Calculated properties

CoGa3 [Pnma]
functional: r²SCAN
formation energy from the elements: -0.13 eV/atom
observed: CoGa3 (P42/mnm): formation enthalpy -117.6 kJ/mol, or -0.3047 eV/atom (powder, 298 K, direct synthesis calorimetry)

Pd₄Ag₃Sn [I4/mmm]
functional: r²SCAN
remark: elastically unstable
stiffness coefficient c11: 233 GPa
stiffness coefficient c12: 62.0 GPa
stiffness coefficient c13: 124 GPa
stiffness coefficient c33: 172 GPa
stiffness coefficient c44: 67.5 GPa
stiffness coefficient c66: -5.9 GPa